Simulation summary

Within LDA, Ag$_2$NaPS$_4$ (P-42$_1$m) is found to have an effective mass of electrons of 0.25 m0.
Within PBEsol, PbSnS$_4$ (I-4) is found to have a cell volume per atom of 27.4 Å3/atom.
Within PBEsol, Ca$_2$SrF$_6$ (P-3m1) (under biaxial strain of -2.4% in the (0001) plane) is found to have an out-of-plane strain normal to (0001) of 2.420 %.
ordered Sn$_{0.5}$Ge$_{0.5}$C$_7$ (P-4m2) was studied in SevenNet-l3i5 (machine-learned potential), where its lowest zone-center optical phonon frequency (negative if imaginary) equals 160.3 cm⁻¹.
Cu2InAlO4 (P-3m1) was studied in rev-vdW-DF2+U, where its cell volume per atom equals 12.0 Å3/atom.
Within LDA, Sr2ZrRuO6 (P4/mmm) (remark: doubtful) is found to have a net magnetization of 0.13 Bohr magnetons per atom.
Within PBE, VTa2N3 (P-6m2) is found to have a cell volume per atom of 10.3 Å3/atom.
Within LDA, ScInN2 (R-3m) (+0.8% biaxial strain in the (0001) plane) is found to have a calculated E$_g$ (direct) of 2.432 eV.
A free-standing 2D crystal of ordered PtSe$_{0.5}$Te$_{0.5}$ (lattice parameters set to Pt$_2$STe values) was studied in HSE06, where its calculated VBM–CBM gap equals 0.00 eV.
LiMoPO5 (Pnma) (-0.5% biaxial strain in the (100) plane) was studied in LDA, where its cell volume per atom equals 10.7 Å3/atom.
ordered TaGe$_{0.5}$Si$_{1.5}$ (Amm2) was studied in PW91, where its mean density of states in a window of roughly ±0.2 eV centred on E$_F$ equals 0.287 states/eV per atom.
A sheet of Ge2PtS3Se3 (on the lattice of Sn2PtS3Se3) was studied in r2SCAN (remark: doubtful), where its electron affinity χ equals 5.11 eV.
In experiments on unstrained WCa3O6 (P21/c), the volume is 12.91 Å³/atom (diffraction). double perovskite WCa$_3$O$_6$ (under biaxial strain of +1.6% in the (001) plane) was studied in PBE, where its cell volume per atom equals 13.5 Å3/atom.
Experiment gives MgTe (zincblende, F-43m) at ambient pressure a band gap of 3.4 eV (direct, low temperature). MgTe (P6$_3$/mmc) (external pressure of 8 GPa) was studied in LDA, where its calculated VBM–CBM gap equals 0.62 eV.
Within GFN1-xTB (tight binding), MoSSe (P-6m2) (remark: doubtful: it relaxed to a cell whose proportions differ from the given one's by over 8%) is found to have a cell volume per atom of 19.0 Å3/atom.
Within PBEsol, Ti$_2$YLaO$_6$ (P4/mmm) (external pressure of 3 GPa) is found to have a cell length a of 5.458 Å, a c-axis length of 3.848 Å, a ρ of 6.077 g/cm^3, a mean nearest-neighbour distance of 2.085 Å, a shortest bond length from O to its first coordination sphere of 1.924 Å and a distance from O to its farthest first-shell neighbor of 1.930 Å.
Within SevenNet-0 (machine-learned potential), Zn$_3$Mn (P4/mmm) (under biaxial strain of +0.8% in the (001) plane) (remark: doubtful) is found to have a strain energy per atom of 0.365 meV per atom and an average in-plane normal stress (+ tensile, − compressive) of 0.520 GPa.
Within r²SCAN+rVV10, Heusler InAu$_2$Tm is found to have a formation energy from the elements of -0.67 eV atom⁻¹.
SnPb$_4$Se$_5$ (I4/mmm) was studied in PET-MAD-S 1.6 (machine-learned potential), where its lowest zone-center optical phonon frequency (negative if imaginary) equals -65.67 cm⁻¹.
Within MACE-MPA-0 (machine-learned potential), Co2AgCu3 (Pm) is found to have a cell volume per atom of 12.7 Å3/atom.
Experimentally, TiO2 (anatase, I41/amd) has an electron mass of 1 m_e (approximate). Within AM05, fluorite TiO2 (Fm-3m) (remark: doubtful: the pseudopotential, basis or grid may have caused an error) is found to have an effective mass of electrons of 0.54 m0.
Within PBEsol, AlGa$_2$Y$_3$N$_6$ (Cm) is found to have a directionally averaged hole effective mass (harmonic mean) of 2.197 m0.
Sn$_2$NiCu$_2$Ag$_3$ (Pmm2) was studied in PBEsol (remark: without LO-TO splitting), where its highest optical phonon frequency at Γ equals 197 cm⁻¹.
Within MACE-MPA-0 (machine-learned potential), rocksalt PbSe (under biaxial strain of -1% in the (111) plane) is found to have a strain energy per atom of 1.139 meV per atom and an average in-plane normal stress (+ tensile, − compressive) of -0.605 GPa.